DFT results

Compound  Space group  Method  Remark  Result  measured
SmScO3  Pnma  r2SCANh  -  shear modulus of a randomly oriented polycrystal 91.9 GPa; orientation-averaged Young's modulus 236 GPa; Poisson's ratio (polycrystalline average) 0.283; elastic stiffness coefficient c11 321 GPa; elastic stiffness coefficient c12 124 GPa; elastic stiffness coefficient c13 134 GPa  -
Th3P4-type La₃Se₄  -  DFT-PBEsol  -  lattice constant a 8.948 Å  a = 9.06 Å (diffraction)
diamond cubic Si  -  r2SCAN, Reuss's bound at 300 K  -  B0 95 GPa  bulk modulus = 100 GPa (cubic)
alpha-F₂HK  -  PET-OMAD, harmonic, on a structure that the potential relaxed and DFT didn't  without LO-TO splitting  highest phonon wavenumber at q = 0 (without LO–TO splitting) 1633 1/cm  highest zone-centre phonon = 1450 cm⁻¹ (infrared absorption between 90 and 293 K)